With DD-r2SCANH, we obtain for magnesium aluminum oxide spinel (Fd-3m) (on the r2SCAN structure) a theoretical smallest direct gap of 9.30 eV. With revPBE+D3, we obtain for H4B2O4 (P21/c) a mean atomic volume of 9.1 Å^3/atom. In experiments on it, the volume is 8.98 Å³/atom (273 K, diffraction). With r2SCAN meta-GGA, we obtain for lithium nitrate (R-3c) a heat of formation of -1.03 eV atom⁻¹. Experimentally, LiNO3 (R-3c) has a formation enthalpy of -115 kcal/mol. Calculations on gallium(III) phosphide with PET-OMat, Reuss's bound at 300 K, on a structure that the potential relaxed and DFT didn't yield a bulk modulus of 73 GPa. In the lab, it shows a bulk modulus of 89.8 GPa (adiabatic, ultrasonic). Calculations on monoclinic gallium sesquisulfide with PET-OMAD, harmonic, on a structure that the potential relaxed and DFT didn't (remark: without LO-TO splitting) yield an ω_max(Γ) of 393 cm^-1. In the lab, it shows a highest zone-centre phonon of 411 cm⁻¹ (powder, infrared spectroscopy). With B3LYP, we obtain for manganese aluminum oxide spinel (Fd-3m) a G_iso of 87.3 GPa, an isotropic modulus of elasticity E of 228 GPa, an isotropic Poisson ratio ν of 0.303, an elastic modulus C11 of 270 GPa, an elastic modulus C12 of 154 GPa and an elastic modulus C13 of 154 GPa. As measured, it has a shear modulus of 88.7 GPa (single crystal, Brillouin scattering), a C11 of 271.3 GPa (single crystal, Brillouin scattering) and a C12 of 164.8 GPa (single crystal, Brillouin scattering). Calculations on rock-salt CaSe (Fm-3m) with revTPSS yield a zone-centre transverse optical phonon frequency of 179 cm^-1. As measured, it has a zone-centre TO phonon of 168 cm⁻¹. With r2SCAN+rVV10, Reuss's bound, as under hydrostatic pressure, we obtain for KCN (Pmmn) a bulk modulus of 18 GPa. In the lab, KCN (cubic, Fm-3m) shows a bulk modulus of 14.3 GPa (single crystal, 298 K, derived from single-crystal elastic constants).